[SCAN] face-centered cubic Nb: volume = 18.8 Å³ per atom [measured: Nb (Im-3m): volume = 18.07 Å³/atom (diffraction)]
[PBEsol] PdFeTe2Se2 (P2/m, monoclinic): volume = 20.9 Å³ per atom
[HSE06@PBE] HfPtS4 (P2/m): calculated smallest direct gap = 1.774 eV
[rSCAN] ScGe2SbTe5 (P3m1, trigonal) (remark: doubtful: it includes the strain energy of another functional's geometry): energy of formation = -0.42 eV per atom
[revTPSS] TaNb3AsP3 (Pmm2) (remark: doubtful: it includes the strain energy of another functional's geometry): energy of formation = -0.97 eV per atom
[PBE] ZrSi5C5Sn (Cm): density of states within about 0.4 eV of the Fermi level = 0.160 states/eV per atom
[PBEsol] IrCo2Cu2Al10 (P4mm, tetragonal), +3% (001) biaxial strain, out-of-plane dimension fixed: mean distance to the nearest neighbour = 2.514 Å, shortest distance from Cu to its first shell of neighbours = 2.533 Å, longest distance from Cu to its first shell of neighbours = 2.736 Å
[WC] ordered Sc0.5Ga0.25Al0.25N (Cm, monoclinic): mean electron mass = 0.40 electron masses
[r2SCAN] LuNbO4 (P-4m2), at 7.5 GPa: lattice constant a = 3.518 Å, lattice constant c = 5.239 Å, density = 8.498 g/cm³, mean distance to the nearest neighbour = 2.065 Å, shortest distance from O to its first shell of neighbours = 2.003 Å, longest distance from O to its first shell of neighbours = 2.531 Å
[MACE-MPA-0 (machine-learned potential)] CsTlGe2Cl6 (P4/mmm, tetragonal): lowest optical phonon at the zone centre (negative if imaginary) = -135.6 cm⁻¹
[r2SCAN] Y3PbC (Pm-3m, cubic): calculated band gap = 0.00 eV
[MACE-MPA-0 (machine-learned potential)] Y4Pd4AlBi (P4/m), -3% uniaxial strain along [100]: volume = 22.5 Å³ per atom